First-principles data

SrScGeH (space group P-6m2) | r2SCAN | formation energy: -0.68 eV per atom
Ga3AsSb2 (space group P3m1), +1% biaxial strain in the (0001) plane | r2SCAN | a-axis lattice constant: 4.277 Å | c-axis length: 10.32 Å | volumetric mass density: 5.358 g/cc | nearest-neighbor distance averaged over all atoms: 2.565 Å | smallest first-neighbour distance of arsenic: 2.460 Å | longest As bond length in the first coordination shell: 2.576 Å
HgGeBr₆, freestanding sheet | LDA | IP: 6.85 eV
CdMn₂P₂O₁₀ (space group #70) | PBE+U | average volume per atom: 11.4 Å^3/atom
Ba₂BiTaO₆ (space group #25), +4.5% biaxial strain in the (100) plane | PBE | average volume per atom: 19.6 Å^3/atom
tetragonal HfO₂ | GW (G₀W₀@PBE) | calculated bandgap energy: 6.33 eV [measured: HfO2 (monoclinic, P21/c): band gap = 5.31 eV (powder, 300 K, diffuse reflectance)]
Hf₄ZrN₅ (space group #166), -1.5% biaxial strain in the (0001) plane, other dimensions held | PBEsol | nearest-neighbor distance averaged over all atoms: 2.219 Å | smallest first-neighbour distance of nitrogen: 2.198 Å | longest N bond length in the first coordination shell: 2.268 Å
NiTa₂O₆ (space group #2), -2% biaxial strain in the (001) plane | PBEsol | average volume per atom: 11.9 Å^3/atom [measured: unstrained NiTa2O6 (P42/mnm): volume = 11.33 Å³/atom (diffraction)]
Sn₂Ge₂SSe₃ (space group #6) | rev-vdW-DF2 | calculated bandgap energy: 0.52 eV
Si₂CGe (space group #8), +2% uniaxial strain along [100] | r2SCAN | average volume per atom: 14.8 Å^3/atom
CoNi₃ (space group #166), +1.5% biaxial strain in the (0001) plane | PBEsol | average volume per atom: 10.6 Å^3/atom
Bi₃SbSeTe₅ (space group #8) | LDA | average volume per atom: 31.1 Å^3/atom
Hg3Zn5S8 (space group Pm), +1% uniaxial strain along [010] | LDA | m_h* (harmonic average over directions): 0.267 m_e | total energy per atom referenced to zero strain: 0.404 meV/atom | σ (uniaxial, tension positive): 0.677 GPa
Mn₃PtCu₂Sb₃ (space group #156) | PBE (remark: doubtful: it includes the strain energy of another functional's geometry) | formation energy: -0.03 eV per atom
delafossite PdCoO₂ (space group #166) | vdW-DF | average volume per atom: 11.1 Å^3/atom
MnNiCo₂ (space group #99) | PBE | formation energy: 0.04 eV per atom